Calculated properties

B33 ZrNi (Cmcm) (at 5 GPa) was studied in DFT (PBEsol), where its atomic volume equals 16 Å^3/atom. In the lab, ZrNi (Cmcm) at ambient pressure shows a volume of 16.65 Å³/atom (diffraction).
Within PET-OMAD-S (machine-learned potential), ScMg2PO2 (I4/mmm, no. 139) (at 4 GPa) is found to have an atomic volume of 13 Å^3/atom.
Within RPBE, CuMo (P4/mmm, no. 123) is found to have an atomic volume of 14 Å^3/atom.
ordered InP0.5As0.25Sb0.25 (R3m, no. 160) was studied in DFT-LDA, where its atomic volume equals 28 Å^3/atom.
rock-salt HfN (Fm-3m) was studied in r2SCAN meta-GGA, where its atomic volume equals 11 Å^3/atom. Measurements on it find a volume of 11.53 Å³/atom (diffraction).
ordered TiSi0.5Ge0.5 (Pmma, no. 51) (+2% biaxial strain in the (010) plane) was studied in r2SCAN meta-GGA, where its atomic volume equals 18 Å^3/atom.
B1 CaO was studied in PET-MAD-S 1.6+D3(BJ) (machine-learned potential), where its atomic volume equals 14 Å^3/atom. When it is measured, the volume is 13.92 Å³/atom (298 K, diffraction).
Zr2WHfSi4 (Pm, no. 6) was studied in PET-OMAD-S (machine-learned potential), where its atomic volume equals 16 Å^3/atom.
Within DFT-LDA, TaAlMg2O6 (P4/mmm, no. 123) is found to have an atomic volume of 11 Å^3/atom.
SnRu2PbO6 (P4/mmm, no. 123) (at 8 GPa) was studied in DFT-LDA, where its atomic volume equals 11 Å^3/atom.
AlIn2N2As (P3m1, no. 156) was studied in PBE+D4, where its atomic volume equals 17 Å^3/atom.
Within PET-OMat-S (machine-learned potential), orthorhombic tridymite (SiO2) (C222_1, no. 20) is found to have an atomic volume of 16 Å^3/atom. When it is measured, the volume is 15.08 Å³/atom (diffraction).